Computed values

LiNbTe2 (space group P63/mmc) | PET-OMat-S (machine-learned potential) | cell volume per atom: 23.2 Å3/atom
InCdAs2 (space group No. 10) | PBEsol (remark: without LO-TO splitting) | highest optical phonon frequency at Γ: 218 cm-1
CoAl2Si (space group P63/mmc) | WC | cell volume per atom: 13.3 Å3/atom
Sr5Te2S2Se (space group C2/m) | PBEsol | cell volume per atom: 30.8 Å3/atom
NiAg3In2 (space group No. 164) | AM05 | density of states within about 0.2 eV of the Fermi energy: 0.329 states/eV per atom
Mg2Bi2O7 (space group C2/m) | SCAN+rVV10 | directionally averaged hole effective mass (harmonic mean): 1.426 m₀
BaSr3Te2Br4 (space group No. 6) | rVV10 | bulk elastic modulus: 20 GPa
CaGa2SiP4 (space group I-42m) | r²SCAN (remark: doubtful) | relative permittivity ε_r (electronic contribution, averaged over directions): 9.423 | long-wavelength index of refraction (isotropic average): 3.070
Ca3Hf2ZrO9 (space group No. 65) | r²SCAN | average electron effective mass: 0.54 m₀
HgSbO2I (space group No. 11) | PBEsol | formation energy per atom: -0.87 eV per atom
Heusler MnFe2Si | WC | magnetic moment per atom: 0.75 μB/atom [measured: saturation moment per atom = 0.575 μB (saturation magnetization)]
CdAlNO (space group No. 26) | AM05 | average electron effective mass: 0.22 m₀
Ba3In2O6 (space group No. 139), +1.5% [110]/[001] shear strain | HSE06 | calculated direct gap E_g,dir: 2.892 eV | total energy per atom referenced to zero strain: 0.506 meV atom⁻¹ | shear stress: 0.625 GPa
CaAuCuGe2 (space group I-4m2) | PET-OMat-S (machine-learned potential) | lowest ω_opt(Γ) (< 0 if imaginary): 35.59 cm-1
Sr2CuO3 (space group No. 71), +2% (010) biaxial strain | r²SCAN | cell volume per atom: 14.9 Å3/atom [measured: unstrained Sr2CuO3 (Immm): volume = 14.54 Å³/atom (diffraction)]
MgLiVO4 (space group Cmcm), at 2.5 GPa | HSE06 | lowest ω_opt(Γ) (< 0 if imaginary): 117.0 cm-1